Computed values

Calculations on monoclinic zirconium(IV) oxide with HSE06@PBE yield a calculated direct gap E$_g$,dir of 5.612 eV. When ZrO2 (P21/c) is measured, the smallest direct gap is 5.3 eV (monoclinic, electron energy loss spectroscopy).
Calculations on the rhombohedral diindium trioxide (0001) surface (d$_{slab}$ = 9.8 Å) with PBE0@PBE yield a calculated direct gap E$_g$,dir of 3.368 eV. When bulk In2O3 (Ia-3) is measured, the band gap is 2.7 eV.
With r2SCAN+rVV10, we obtain for rhombohedral zinc thioindate a calculated direct gap E$_g$,dir of 0.580 eV. In the lab, it shows a band gap of 2.99 eV (single crystal, 91 K, optical absorption).
Calculations on the Ga$_2$NP (11-20) surface (P3m1, #156) (d$_{slab}$ = 3.6 Å) with DFT (PBE) yield a calculated direct gap E$_g$,dir of 2.292 eV.
With HSE06@PBE, we obtain for the calcium fluoride hydride (110) surface (F-43m, #216) (d$_{slab}$ = 11.6 Å) a calculated direct gap E$_g$,dir of 5.296 eV.
Calculations on a sheet of Sb2SeSTe (P2/m) (3 layers) with HSE06@PBE yield a calculated direct gap E$_g$,dir of 0.920 eV.
With hybrid DFT (HSE06), we obtain for a slab cut parallel to the (001) plane of barium dichloride (with a thickness of about 9 Å) a calculated direct gap E$_g$,dir of 6.485 eV.
With hybrid DFT (HSE06), we obtain for an isolated sheet of γ-indium(II) selenide (R3m, #160) (2 layers thick) a calculated direct gap E$_g$,dir of 1.831 eV. As measured, bulk InSe (rhombohedral, R3m) has a smallest direct gap of 1.35 eV.
Calculations on an isolated sheet of Mo$_2$S$_3$Se (Cm, #8) (2 layers thick) with DFT (LDA) yield a calculated direct gap E$_g$,dir of 1.409 eV.
Calculations on the 2H-SiGe (10-10) surface (16.9 Å slab, dangling bonds saturated with H) with HSE06@PBE yield a calculated direct gap E$_g$,dir of 1.259 eV.
With r2SCANh+D4, we obtain for the (100) surface of α-CdSO4 (Pmn21) (9.8 Å film) a calculated direct gap E$_g$,dir of 4.995 eV.
With HSE06@PBE, we obtain for the wurtzite cadmium(II) selenide (11-20) surface (d$_{slab}$ = 8.6 Å) a calculated direct gap E$_g$,dir of 2.305 eV. As measured, bulk CdSe (P63mc) has a band gap of 1.7 eV (300 K).